As measured, NiTa2 (I4/mcm) has a band gap of 0 eV (C16, a metal, no gap). We ran r2SCAN meta-GGA on CuAl2-type NiTa2 in I4/mcm and found that its computed energy band gap is 0.00 eV.

We ran HSE06 hybrid DFT on NbRbBrCl5 in P1 and found that its computed energy band gap is 2.84 eV.

When GaInLi2O4 in Pc is calculated with HSE06 hybrid DFT, the computed energy band gap is 3.97 eV.

When HgCuSI in Pna21 is calculated with r2SCAN+rVV10, the computed energy band gap is 0.94 eV.

Experiment gives Cr2S3 (R-3) a band gap of 0.98 eV (powder, UV-Vis absorption). When rhombohedral Cr2S3 in R-3 is calculated with HSE06 hybrid DFT, the computed energy band gap is 1.34 eV.

We ran r2SCAN meta-GGA on NiVSb in F-43m and found that its computed energy band gap is 0.00 eV.

When PI3 in P63 is calculated with HSE06 hybrid DFT, the computed energy band gap is 2.74 eV.

We ran HSE06 hybrid DFT on Zn2Rb2AsP in P-6m2 and found that its computed energy band gap is 1.18 eV.

We ran r2SCAN+rVV10 on BaLiSb in P-6m2 and found that its computed energy band gap is 1.06 eV.

When SnInLi2 in Fm-3m is calculated with r2SCAN meta-GGA, the computed energy band gap is 0.00 eV.

We ran HSE06 hybrid DFT on K2CdTe2 in Immm and found that its computed energy band gap is 1.13 eV.

When Zr7Mo in Im-3m is calculated with DFT (PBE), the computed energy band gap is 0.00 eV.